r2SCANh run on zinc telluride (P6₄22, #181) finished: computed bandgap = 1.4 eV; vs lab value: ZnTe (F-43m): band gap 2.3 eV (300 K)
DFT-PBEsol run on Cu₂ZnGeS₂Se₂ (Fmm2, #42) (remark: doubtful: the gap is so narrow that the bands may be crossed or inverted) finished: computed bandgap = 0.1 eV; vs lab value: Cu2ZnGeS2Se2 (alloy, I-4): band gap 1.69 eV (film, external quantum efficiency edge)
SCAN+rVV10 run on CuAl2-type AgIn₂, -1.5% strain applied along the [001] axis finished: computed bandgap = 0.0 eV; vs lab value: unstrained AgIn2 (C16, I4/mcm): band gap 0 eV (a metal, no gap)
MS1 run on Ta2Ni2AlIn (P-4m2), on the lattice of Ta2Pt2AlIn finished: computed bandgap = 0.2 eV